Compound; Space group; Case; experimental value; Theory; Result
Se2 Zr1; P4_2/nmc; -; -; LDA; minimum optical phonon frequency ω_min at the Γ point (imaginary modes negative) -44.83 cm^-1
Cl6 Ni1 Ru1; -; 2D slab, biaxial in-plane strain ε = +0.5%; -; MACE-MPA-0 (machine-learned potential); minimum optical phonon frequency ω_min at the Γ point (imaginary modes negative) 94.63 cm^-1
Ge1 Si5; I-4m2; -; -; SevenNet-0 (machine-learned potential); minimum optical phonon frequency ω_min at the Γ point (imaginary modes negative) 126.8 cm^-1
Al1 N2 Sc1; P3m1; [11-20] axis strained uniaxially by -3.6%; -; GGA-PBEsol; "minimum optical phonon frequency ω_min at the Γ point (imaginary modes negative) 187.9 cm^-1; one-third of the trace of the high-frequency dielectric tensor 5.931; zero-frequency electronic refractive index (directional average) 2.435"
MgZn3S3Te; P3m1; +1.5% uniaxial strain along [11-20]; -; MACE-MPA-0 (machine-learned potential); minimum optical phonon frequency ω_min at the Γ point (imaginary modes negative) 38.45 cm^-1
ZnSiO3; C2/m; +1% uniaxial strain along [010]; -; PET-MAD-S 1.6+D3(BJ) (machine-learned potential); minimum optical phonon frequency ω_min at the Γ point (imaginary modes negative) 110.4 cm^-1
Li3Sb; Fm-3m; on the lattice of Li3Bi; -; PBE+D3; minimum optical phonon frequency ω_min at the Γ point (imaginary modes negative) 150.6 cm^-1
Hf2SSe3; P3m1; +2% biaxial strain in the (0001) plane; -; MACE-MPA-0+D3(BJ) (machine-learned potential); minimum optical phonon frequency ω_min at the Γ point (imaginary modes negative) 21.74 cm^-1
Co1 Pd1; P-6m2; under uniaxial strain of +1.5% in the [0001] direction, other dimensions fixed; -; EAM (force field); minimum optical phonon frequency ω_min at the Γ point (imaginary modes negative) 111.3 cm^-1
In6 Mo1 O12; R-3; -; -; PET-OMAD-S (machine-learned potential); minimum optical phonon frequency ω_min at the Γ point (imaginary modes negative) 65.55 cm^-1
Li2 O6 Se1 Zr1; R3; -; -; PET-OMat-S+D3(BJ) (machine-learned potential); minimum optical phonon frequency ω_min at the Γ point (imaginary modes negative) 165.2 cm^-1
Ge5 Si1; P-3m1; (0001) in-plane biaxial strain of -3%; -; Tersoff (force field); minimum optical phonon frequency ω_min at the Γ point (imaginary modes negative) 56.53 cm^-1
Ge1 O8 Si3; Immm; +1.5% equibiaxial strain in (001), other strain components zero; -; GGA-PBEsol; "minimum optical phonon frequency ω_min at the Γ point (imaginary modes negative) 212.2 cm^-1; one-third of the trace of the high-frequency dielectric tensor 3.738; zero-frequency electronic refractive index (directional average) 1.933"
Ir3Ga; Pm-3m; -; -; MACE-MPA-0 (machine-learned potential); minimum optical phonon frequency ω_min at the Γ point (imaginary modes negative) 55.75 cm^-1
3R-CaSi2; R-3m; -; -; PET-OMat-S (machine-learned potential); minimum optical phonon frequency ω_min at the Γ point (imaginary modes negative) 154.7 cm^-1
hexagonal InN; -; (10-10) in-plane biaxial strain of +3%; -; SevenNet-l3i5+D3(BJ) (machine-learned potential); minimum optical phonon frequency ω_min at the Γ point (imaginary modes negative) 82.48 cm^-1
Ca3SeTe2; P-6m2; -; -; GGA-PBEsol; minimum optical phonon frequency ω_min at the Γ point (imaginary modes negative) 59.95 cm^-1
Ge1 O3 Sn1; Amm2; -; -; PET-OMat-S (machine-learned potential); minimum optical phonon frequency ω_min at the Γ point (imaginary modes negative) -218.8 cm^-1
Fe2MnNiB2; Fmm2; -; -; PET-OMat-S (machine-learned potential); minimum optical phonon frequency ω_min at the Γ point (imaginary modes negative) 91.46 cm^-1
Ag1 O1 S1 Sc1; I-4m2; -; -; SevenNet-l3i5 (machine-learned potential); minimum optical phonon frequency ω_min at the Γ point (imaginary modes negative) -298.1 cm^-1
C15 MgZn2; Fd-3m; -; -; GGA-PBE; minimum optical phonon frequency ω_min at the Γ point (imaginary modes negative) 70.00 cm^-1
4H-SiC; -; under an applied pressure of 6 GPa; SiC (4-layer polytype, P63mc) at ambient pressure: electronic permittivity 6.56 (in the basal plane, long-wavelength limit of Cauchy fit to measured indices); GGA-PBEsol; "minimum optical phonon frequency ω_min at the Γ point (imaginary modes negative) 188.2 cm^-1; one-third of the trace of the high-frequency dielectric tensor 7.118"
VTe2; -; sheet; -; LDA; minimum optical phonon frequency ω_min at the Γ point (imaginary modes negative) 103.0 cm^-1
Mo4S2Se3Te3; P3m1; -; -; r2SCAN+rVV10; minimum optical phonon frequency ω_min at the Γ point (imaginary modes negative) 16.46 cm^-1